formula  space group  expt.  theory  result
delafossite silver indium oxide  -  smallest direct gap 3.0 eV (3-layer polytype, powder, diffuse reflectance)  HSE  theoretical least direct gap 2.56 eV
Tl4SiS4  No. 14  Tl4SiS4 (monoclinic): density 6.59 g/cm³ (calculated from lattice parameters, X-ray); Tl4SiS4 (phase not stated): band gap 2.2 eV  HSE  theoretical least direct gap 2.65 eV; theoretical band gap with spin-orbit coupling 2.52 eV; density 6.03 g/cm³; energy above competing phases -25 meV/atom
InSb3Se6  No. 11  -  HSE  theoretical least direct gap 0.64 eV
CdAg2SiSe3S  No. 8  -  HSE  theoretical least direct gap 1.65 eV
WCdMg2O6  No. 146  -  HSE  theoretical least direct gap 4.39 eV
In5As3Se3  Pmm2  -  HSE  theoretical least direct gap 0.87 eV; theoretical band gap with spin-orbit coupling 0.85 eV
MgB4  Pnma  density 2.495 g/cm³ (pycnometry)  HSE  theoretical least direct gap 1.16 eV; density 2.54 g/cm³; energy above competing phases -13 meV/atom
CaPbF6 (calcium hexafluoroplumbate)  No. 225  -  HSE  theoretical least direct gap 5.96 eV; theoretical band gap with spin-orbit coupling 5.98 eV
ZnKSb  No. 187  -  HSE  theoretical least direct gap 1.32 eV
KCOF3 (potassium trifluoromethoxide)  No. 14  -  HSE06+D3  theoretical least direct gap 8.55 eV; density 2.49 g/cm³; energy above competing phases 22 meV/atom
PbSb2O6-type calcium metaantimonate  -  -  HSE  theoretical least direct gap 5.10 eV
half-Heusler TiFeTe  -  -  HSE  theoretical least direct gap 2.64 eV
MgZnS2  Pna21  -  HSE  theoretical least direct gap 4.09 eV
calcite-type aluminum orthoborate  -  -  HSE  theoretical least direct gap 8.09 eV; density 3.61 g/cm³; energy above competing phases 26 meV/atom
TaFeMn2O6  No. 146  -  HSE  theoretical least direct gap 2.61 eV; theoretical band gap with spin-orbit coupling 2.57 eV
MgCu2GeTe4  No. 121  -  HSE  theoretical least direct gap 1.01 eV; density 5.32 g/cm³; energy above competing phases 5 meV/atom
Sn2Zn2As3P  No. 5  -  HSE  theoretical least direct gap 0.97 eV
CuAgGeSe3  No. 9  -  HSE  theoretical least direct gap 0.57 eV; density 5.59 g/cm³; energy above competing phases 10 meV/atom
SnNiBr6  No. 163  -  HSE  theoretical least direct gap 2.96 eV; theoretical band gap with spin-orbit coupling 2.87 eV
LiNbO3-type ZnSnO3  R3c  band gap 3.4 eV  HSEsol  theoretical least direct gap 3.30 eV; density 7.04 g/cm³; energy above competing phases 33 meV/atom
ScCuS2  No. 156  smallest direct gap 2.3 eV (optical absorption)  HSE  theoretical least direct gap 2.68 eV
Ta3LaO9  No. 62  Ta3LaO9 (perovskite): band gap 3.87 eV  r2SCANh  theoretical least direct gap 4.16 eV; theoretical band gap with spin-orbit coupling 4.12 eV; density 8.70 g/cm³; energy above competing phases -4 meV/atom
AlInAg2Se4  No. 82  -  HSE  theoretical least direct gap 1.61 eV
Ti2Sc2O7  No. 2  -  r2SCANh  theoretical least direct gap 4.21 eV; density 4.05 g/cm³; energy above competing phases 36 meV/atom